- Ga2TeS (R-3m): r²SCAN D(E) averaged from about 0.2 eV below to about 0.2 eV above E_F 0.426 states/eV per atom, mean carrier speed at the Fermi energy 8.502 10⁵ m/s
- NaLiSbNbS6 (R3), uniaxial [0001] strain of +1.5%: PBE volume 26 Å^3/atom
- tetragonal zirconium dioxide, uniaxial [110] strain of -1.5%: rigid-ion Morse (force field) (remark: doubtful) strain energy per atom 5.043 meV per atom, uniaxial stress (tension positive) -9.835 GPa
- Hf3ZrO8 (Cmmm), at 10 GPa: PBE0@PBE theoretical bandgap 6.2 eV
- Bi2FeAlO6 (Pmm2), +2% isotropic strain within the (001) plane: HSE06 (remark: not the ground state) theoretical bandgap 3.0 eV
- CaF2-type cobalt disilicide: PBE volume 13 Å^3/atom [experimental value: volume = 12.87 Å³/atom (diffraction)]
- CdZnSe2 (P3m1): PBEsol crystal density 5.541 g/cc, average nearest-neighbour interatomic distance 2.491 Å, a 4.124 Å, lattice parameter c 6.831 Å, minimum pair distance r_min around Cd sites 2.594 Å
- Cs2TaNbO6 (P4/mmm): MACE-MPA-0 (machine-learned potential) C44 105.4 GPa, Poisson's ratio ν_H in the Hill approximation 0.237, longitudinal sound velocity v_l (polycrystalline) 6.489 km s⁻¹, transverse acoustic velocity v_T in polycrystalline form 3.810 km s⁻¹, θ_D^el 516.4 K